r2SCAN predicts that Ir3Mn (space group Pmmn) (remark: metallic, and in good metals electrons carry most of the heat) has a B/G of 2.13, a longitudinal wave velocity of 4.91 km s⁻¹, a shear-wave speed cs of 2.64 km s⁻¹, an average sound velocity of 2.95 km s⁻¹, a θ_Debye of 365 K and an amorphous limit of the lattice thermal conductivity of 0.98 W/(m K).
r2SCAN gives C2PV3 (space group P6_3/mmc) (remark: metallic, and in good metals electrons carry most of the heat) a B/G of 1.61, a longitudinal wave velocity of 9.12 km s⁻¹, a shear-wave speed cs of 5.32 km s⁻¹, an average sound velocity of 5.90 km s⁻¹, a θ_Debye of 807 K and an amorphous limit of the lattice thermal conductivity of 2.3 W/(m K).
r2SCAN gives Pt2RuY3 (space group P4/mmm) (remark: metallic, and in good metals electrons carry most of the heat) a B/G of 2.65, a longitudinal wave velocity of 4.22 km s⁻¹, a shear-wave speed cs of 2.12 km s⁻¹, an average sound velocity of 2.37 km s⁻¹, a θ_Debye of 258 K and an amorphous limit of the lattice thermal conductivity of 0.63 W/(m K).
r2SCAN+U gives CuMg6MnO8 (space group P4/mmm) (remark: metallic, and in good metals electrons carry most of the heat) a B/G of 1.69, a longitudinal wave velocity of 8.42 km s⁻¹, a shear-wave speed cs of 4.84 km s⁻¹, an average sound velocity of 5.37 km s⁻¹, a θ_Debye of 755 K and an amorphous limit of the lattice thermal conductivity of 2.2 W/(m K).
r2SCAN predicts that AlHSiSr (space group P3m1) has a B/G of 1.26, a longitudinal wave velocity of 6.08 km s⁻¹, a shear-wave speed cs of 3.78 km s⁻¹, an average sound velocity of 4.16 km s⁻¹, a θ_Debye of 463 K and an amorphous limit of the lattice thermal conductivity of 1.1 W/(m K).
As measured, SrY2O4 (Pnma) has a longitudinal speed of sound of 6.175 km/s (polycrystal, 99% dense, ultrasonic pulse-echo), a transverse speed of sound of 3.479 km/s (polycrystal, 99% dense, ultrasonic pulse-echo) and a Debye temperature of 471 K (ceramic, from elastic constants, 98.8% dense, sound velocity). r2SCAN gives SrY2O4 (space group Cmcm) a B/G of 2.03, a longitudinal wave velocity of 6.36 km s⁻¹, a shear-wave speed cs of 3.47 km s⁻¹, an average sound velocity of 3.87 km s⁻¹, a θ_Debye of 468 K and an amorphous limit of the lattice thermal conductivity of 1.2 W/(m K).
r2SCAN gives Ge4Mn4Y3 (space group Immm) (remark: metallic, and in good metals electrons carry most of the heat) a B/G of 1.33, a longitudinal wave velocity of 5.31 km s⁻¹, a shear-wave speed cs of 3.26 km s⁻¹, an average sound velocity of 3.59 km s⁻¹, a θ_Debye of 401 K and an amorphous limit of the lattice thermal conductivity of 0.93 W/(m K).
r2SCAN predicts that GaPt2Zn (space group P4/mmm) (remark: metallic, and in good metals electrons carry most of the heat) has a B/G of 2.99, a longitudinal wave velocity of 4.38 km s⁻¹, a shear-wave speed cs of 2.11 km s⁻¹, an average sound velocity of 2.37 km s⁻¹, a θ_Debye of 290 K and an amorphous limit of the lattice thermal conductivity of 0.81 W/(m K).
r2SCAN+U predicts that O2SbV (space group C2/m) (remark: metallic, and in good metals electrons carry most of the heat) has a B/G of 2.58, a longitudinal wave velocity of 5.90 km s⁻¹, a shear-wave speed cs of 2.98 km s⁻¹, an average sound velocity of 3.34 km s⁻¹, a θ_Debye of 415 K and an amorphous limit of the lattice thermal conductivity of 1.1 W/(m K).
r2SCAN predicts that Al7Ca (space group Fm-3m) (remark: metallic, and in good metals electrons carry most of the heat) has a B/G of 1.44, a longitudinal wave velocity of 7.20 km s⁻¹, a shear-wave speed cs of 4.32 km s⁻¹, an average sound velocity of 4.78 km s⁻¹, a θ_Debye of 544 K and an amorphous limit of the lattice thermal conductivity of 1.3 W/(m K).
r2SCAN predicts that Gd5OSn3 (space group I4/mcm) (remark: metallic, and in good metals electrons carry most of the heat) has a B/G of 1.57, a longitudinal wave velocity of 3.93 km s⁻¹, a shear-wave speed cs of 2.30 km s⁻¹, an average sound velocity of 2.55 km s⁻¹, a θ_Debye of 255 K and an amorphous limit of the lattice thermal conductivity of 0.54 W/(m K).
r2SCAN+rVV10 gives Sb3Tb5 (space group P6_3/mcm) (remark: metallic, and in good metals electrons carry most of the heat) a B/G of 1.74, a longitudinal wave velocity of 3.85 km s⁻¹, a shear-wave speed cs of 2.20 km s⁻¹, an average sound velocity of 2.44 km s⁻¹, a θ_Debye of 241 K and an amorphous limit of the lattice thermal conductivity of 0.51 W/(m K).
r2SCAN predicts that Al2CuPd5 (space group Pbam) (remark: metallic, and in good metals electrons carry most of the heat) has a B/G of 2.93, a longitudinal wave velocity of 5.20 km s⁻¹, a shear-wave speed cs of 2.52 km s⁻¹, an average sound velocity of 2.83 km s⁻¹, a θ_Debye of 349 K and an amorphous limit of the lattice thermal conductivity of 0.98 W/(m K).
r2SCAN gives In2Sc3Zn (space group P4/mmm) (remark: metallic, and in good metals electrons carry most of the heat) a B/G of 1.91, a longitudinal wave velocity of 4.76 km s⁻¹, a shear-wave speed cs of 2.64 km s⁻¹, an average sound velocity of 2.95 km s⁻¹, a θ_Debye of 318 K and an amorphous limit of the lattice thermal conductivity of 0.74 W/(m K).
r2SCAN predicts that Ba5Mg2Zn (space group Pbam) (remark: metallic, and in good metals electrons carry most of the heat) has a B/G of 1.71, a longitudinal wave velocity of 2.56 km s⁻¹, a shear-wave speed cs of 1.47 km s⁻¹, an average sound velocity of 1.63 km s⁻¹, a θ_Debye of 137 K and an amorphous limit of the lattice thermal conductivity of 0.24 W/(m K).
r2SCAN predicts that Cu2MnS4Ti (space group I-42m) has a B/G of 3.77, a longitudinal wave velocity of 5.24 km s⁻¹, a shear-wave speed cs of 2.32 km s⁻¹, an average sound velocity of 2.62 km s⁻¹, a θ_Debye of 291 K and an amorphous limit of the lattice thermal conductivity of 0.77 W/(m K).